Computed values

GGA-PBEsol gives D019 Ti3Ga [P63/mmc] a calculated electronic band gap of 0.00 eV. LAK gives Ti2Zn5Rh [I4/mmm] a calculated electronic band gap of 0.00 eV. In the lab, WMoS2Se2 (alloy, P63/mmc) shows an optical gap of 1.74 eV (nanostructure, UV-Vis absorbance). PBE+D3(BJ) predicts that WMoS2Se2 [Pm] has a calculated electronic band gap of 0.75 eV. GGA-PBEsol predicts that the (100) surface of Al2B3N5 [C2] (12.5 Å film) has a calculated electronic band gap of 3.50 eV. In experiments on Al1.5Ga0.5O3 (alloy, R-3c), the band gap is 7.88 eV (film, XPS energy-loss onset). HSE gives ordered Al1.5Ga0.5O3 [R3] a calculated electronic band gap of 6.73 eV. WC predicts that the (11-20) surface of SnSi2Ge3 [P3m1] (6.0 Å film, hydrogen-capped) has a calculated electronic band gap of 1.48 eV. GGA-PBE predicts that the (001) face of RbBiO2 [C2/c] (d_slab = 12.6 Å) has a calculated electronic band gap of 2.10 eV. HSE gives the (11-20) face of K4ZnP2 [R-3m] (d_slab = 8.5 Å) a calculated electronic band gap of 0.79 eV. LDA gives a sheet of GeSnSTe [Amm2] (3 layers) a calculated electronic band gap of 0.00 eV. r²SCAN predicts that the (010) face of ordered Ta0.25Nb0.75Ru [Cmmm] (d_slab = 11.9 Å) has a calculated electronic band gap of 0.00 eV. PW91 predicts that ordered Al0.25Ga0.75P0.25As0.75 [Pm] has a calculated electronic band gap of 1.01 eV. PBE+D4 predicts that the (010) face of sinoite (disilicon dinitride oxide) (d_slab = 8.3 Å) has a calculated electronic band gap of 3.01 eV. GGA-PBE predicts that the (10-10) face of CrPtTe4 [P-3m1] (d_slab = 13.7 Å) has a calculated electronic band gap of 0.00 eV. Measurements on WSSe (P3m1) find an optical gap of 1.9 eV (film, 1 layer, 0 K, photoluminescence). GGA-PBE predicts that a two-dimensional crystal of WSSe [P-3m1] (1L) has a calculated electronic band gap of 1.80 eV. PW91 gives the (100) face of PtNiGeSi [Pmn21] (d_slab = 7.0 Å) a calculated electronic band gap of 0.00 eV. HSE predicts that the (11-20) face of ordered Hg0.5Zn0.5S0.5Se0.5 [P3m1] (d_slab = 4.0 Å) has a calculated electronic band gap of 3.08 eV. HSEsol gives a two-dimensional crystal of ordered Cd0.5Hg0.5Cl2 [C2/m] (2-layer-thick film) a calculated electronic band gap of 3.76 eV. GGA-PBEsol gives high-pressure cubic palladium difluoride (remark: doubtful: a missing or small moment may come from starting with too little spin, or none) a calculated electronic band gap of 0.00 eV. LDA gives a two-dimensional crystal of W2MoS5Se [Cm] (2-layer-thick film) a calculated electronic band gap of 1.21 eV. PW91 predicts that the (001) face of ordered In0.5Ga0.5Bi [P42/nmc] (d_slab = 9.9 Å) has a calculated electronic band gap of 0.00 eV. Experimentally, Si (Fd-3m) has a band gap of 1.1 eV (bulk). r²SCAN gives bct Si [I4/mmm] a calculated electronic band gap of 0.38 eV. Measurements on bulk AgAlTe2 (I-42d) find a band gap of 2.3 eV. r²SCAN gives the (11-20) surface of AgAlTe2 [R-3m] (8.2 Å film) a calculated electronic band gap of 2.46 eV. As measured, Cs2SnBr2I4 (alloy, Fm-3m) has a band gap of 1.4 eV (film, from diffuse reflectance spectra). GGA-PBEsol gives the (110) face of Cs2SnBr2I4 [Imm2] (d_slab = 13.2 Å) a calculated electronic band gap of 0.54 eV. HSEsol predicts that a (110)-oriented film of stannic oxide (SnO2) (~7 Å thick, outermost Sn replaced by Zr) has a calculated electronic band gap of 3.31 eV. r²SCAN gives the (001) face of tetragonal caesium superoxide [I4/mmm] (d_slab = 17.9 Å) a calculated electronic band gap of 0.00 eV. HSE predicts that SnPb2SeTe2 [P-3m1] has a calculated electronic band gap of 0.56 eV. When bulk SiO2 (amorphous) is measured, the band gap is 8.9 eV (approximate). HSE gives the (100) face of alpha-cristobalite silicon dioxide [P41212] (d_slab = 5.0 Å) a calculated electronic band gap of 7.61 eV. As measured, bulk RhGe (B31 (MnP type), Pnma) has a band gap of 0 eV (a metal, no gap). AM05 predicts that the (100) face of orthorhombic rhodium monogermanide (d_slab = 5.7 Å) has a calculated electronic band gap of 0.00 eV. HSE06@PBE predicts that the (110) surface of In2Si2O7 [C2/m] (5.2 Å film) has a calculated electronic band gap of 3.68 eV. HSE06@PBE gives a two-dimensional crystal of ordered In0.5Ga0.5S [R3m] (1L) a calculated electronic band gap of 2.83 eV. GGA-PBEsol gives ordered In0.8Al0.2As0.2P0.6Sb0.2 [P1] a calculated electronic band gap of 0.54 eV. revPBE predicts that ordered Cd0.5Zn0.5Te [R3m] has a calculated electronic band gap of 0.75 eV.